- Mo₂SnS₂Se₄ in P3m1, #156: r²SCAN (remark: doubtful: it includes the strain energy of another functional's geometry) E_form -0.52 eV/atom
- La-Gd-Pb compound LaGd₂Pb₉ in P3̄m1, #164: SevenNet-l3i5 (machine-learned potential) E_form -0.37 eV/atom
- Cr-Ru compound Cr₃Ru in Immm, #71: optPBE-vdW E_form 0.10 eV/atom
- RuNO₂F₆ in Cmmm, #65: SevenNet-0+D3(BJ) (machine-learned potential) (remark: doubtful: it relaxed to a cell whose proportions differ from the given one's by over 8%) E_form -1.26 eV/atom
- CsRhSe2 in P-3m1: RPA@r2SCAN E_form -0.81 eV/atom
- SnPbZn₂SeTe₃ in Pm, #6: SevenNet-l3i5 (machine-learned potential) E_form -0.38 eV/atom
- Rb3YCl6 in R-3: PET-MAD-S 1.6 (machine-learned potential) E_form -2.46 eV/atom
- Ga4SnBi2Se in I-42m: SevenNet-l3i5+D3(BJ) (machine-learned potential) E_form 0.00 eV/atom
- KIrSe2 in R3m: SCAN (remark: doubtful: it includes the strain energy of another functional's geometry) E_form -0.72 eV/atom
- YOI in R3̄m, #166: PBEsol+D3(BJ) E_form -2.98 eV/atom
- Lu₂ScZrP₄ (lutetium scandium zirconium phosphide) in P2/m, #10: revTPSS (remark: doubtful: it includes the strain energy of another functional's geometry) E_form -1.65 eV/atom
- BiSeI in C2/m, #12: DFT-LDA (remark: doubtful: it includes the strain energy of another functional's geometry) E_form -0.55 eV/atom; vs lab value: BiSeI (Pnma): formation enthalpy -102.4 kJ/mol, or -0.3538 eV/atom (powder, 298 K, EMF with an ionic-liquid electrolyte)